Computed values

BaPbSn2O6 (I4mm), on the lattice of BaPbTi2O6 by GGA-PBEsol => computed bandgap 2.01 eV
ordered Sc<sub>0.25</sub>Ga<sub>0.25</sub>Al<sub>0.5</sub>N (P3m1, no. 156), +0.75% isotropic strain within the (0001) plane by GGA-PBEsol => V/N 11.7 Å³ per atom
double perovskite Sr<sub>2</sub>MgWO<sub>6</sub> (I4/m, no. 87), uniaxial strain ε = +0.5% along [001] by LDA => unit-cell parameter a 5.489 Å, unit cell dimension c 7.942 Å, theoretical density 6.654 g/cm3, mean nearest-neighbour (NN) spacing 2.055 Å, minimum first-shell distance around O 1.912 Å, longest center-to-vertex distance in the O coordination polyhedron 2.048 Å [measured: unstrained Sr2MgWO6 (I4/m): a = 5.585, c = 7.946 Å (powder X-ray diffraction)]
SnSi3C4 (Pmm2) by RPBE => computed smallest valence-to-conduction band gap at the same k-point 1.322 eV
CoRuGeSi (P4mm, no. 99) by r²SCAN => N(E) within ~0.2 eV of E<sub>F</sub> 0.567 states/eV per atom, mean magnitude of the group velocity on the Fermi surface 2.858 10⁵ m/s
ordered Zr<sub>0.5</sub>Ti<sub>0.5</sub>N (P2/m, no. 10), uniaxial strain ε = +1.2% along [001] by GGA-PBEsol => N(E) within ~0.4 eV of E<sub>F</sub> 0.375 states/eV per atom, E<sub>strain</sub> 1.730 meV atom⁻¹, σ (uniaxial, tension positive) 4.443 GPa
ordered GeS<sub>0.5</sub>Se<sub>0.5</sub>, sheet, +0.5% equibiaxial in-plane strain by HSE => ionization potential (IP) 4.62 eV
Cs<sub>2</sub>K<sub>2</sub>NCl (Pm, no. 6) by GGA-PBEsol (remark: doubtful: the cells may differ in a second way, such as a distortion that only some of them made, so their differences needn't come from the stated change) => average distance from the K site to its first coordination shell 2.834 Å